DFT results

formula; symmetry; case; functional; remark; result; experimental value
MgCdZn4S6; P3m1, #156; neutral S vacancy (site 4 of 6), supercell size: 36 atoms; DFT-HSE06; -; "calculated widest gap near the Fermi level 2.343 eV; calculated gap between filled and empty levels 2.343 eV"; -
stannite Cu2ZnSnS4; -; Se replacing Sn, site fraction 1/4; DFT-HSE06; -; "calculated widest gap near the Fermi level 0.846 eV; calculated gap between filled and empty levels 0.846 eV"; -
SnS2; R-3m, #166; Sc replacing Sn (site 2 of 2), site fraction 1/12; RS-DDH; doubtful: the moment doesn't fit the electron count, so bands are partly filled on this k-mesh; "calculated widest gap near the Fermi level 1.439 eV; calculated gap between filled and empty levels 0.000 eV; net spin moment of the cell 0.750 μB; largest spin moment on one atom 0.099 μB"; SnS2 (P-3m1): band gap 2.1 eV (n-type)
ordered Sn0.125Si0.875C; C2, #5; -; DD-PBE0; -; "calculated widest gap near the Fermi level 2.387 eV; calculated gap between filled and empty levels 2.387 eV"; -
BaTiAs2O8; C2/m, #12; neutral O vacancy (site 2 of 3), supercell size: 36 atoms; DFT-PBEsol; -; "calculated widest gap near the Fermi level 2.558 eV; calculated gap between filled and empty levels 2.558 eV"; -
Ge8SSe7; Pm; -; DFT-HSE06; -; "calculated widest gap near the Fermi level 1.410 eV; calculated gap between filled and empty levels 1.410 eV"; -
Sc5CuS8; F-43m; neutral Cu-on-S antisite (next to 4 Sc), 28-atom cell; r2SCAN+D3(BJ)-ATM; -; "calculated widest gap near the Fermi level 1.228 eV; calculated gap between filled and empty levels 0.000 eV"; -
KLi3Ta4O12; Im-3, #204; S replacing O, site fraction 1/24; DFT-HSE06; -; "calculated widest gap near the Fermi level 2.843 eV; calculated gap between filled and empty levels 2.843 eV"; -
CdZn3STe3; Pm, #6; neutral S vacancy (next to 2 Cd and 2 Zn), supercell size: 32 atoms; DD-r2SCANH; -; "calculated widest gap near the Fermi level 1.788 eV; calculated gap between filled and empty levels 1.788 eV"; -
MgCd2Te3; Cm, #8; -; DFT-HSE06; -; "calculated widest gap near the Fermi level 2.087 eV; calculated gap between filled and empty levels 2.087 eV"; -
Zn6STe5; Pm, #6; neutral Te vacancy (site 2 of 5), supercell size: 24 atoms; DFT-HSE06; -; "calculated widest gap near the Fermi level 1.580 eV; calculated gap between filled and empty levels 1.580 eV"; -
Ca2GeP2; Cmc21; neutral P-on-Ge antisite, 30-atom cell; DFT-HSE06; -; "calculated widest gap near the Fermi level 0.233 eV; calculated gap between filled and empty levels 0.000 eV"; -
Ba3SiO5; I4/mcm, #140; Lu replacing Ba (8-fold site), site fraction 1/12; BEEF-vdW; -; "calculated widest gap near the Fermi level 2.414 eV; calculated gap between filled and empty levels 0.614 eV"; -
SeO2; P212121, #19; Cl replacing O (1-fold site), site fraction 1/16; PBEsol+D3(BJ); doubtful; calculated widest gap near the Fermi level 1.595 eV; -
wurtzite ZnTe; P63mc, #186; -; vdW-DF2; -; "calculated widest gap near the Fermi level 1.011 eV; calculated gap between filled and empty levels 1.011 eV"; ZnTe (P63mc): band gap 2.3 eV (nanostructure, micro-photoluminescence of single nanowires at room temperature)
Mg2Cd3ZnSe6; Cm, #8; neutral Mg vacancy (site 2 of 2), supercell size: 36 atoms; DFT-r2SCAN; doubtful: the moment doesn't fit the electron count, so bands are partly filled on this k-mesh; "calculated widest gap near the Fermi level 1.701 eV; calculated gap between filled and empty levels 0.000 eV"; -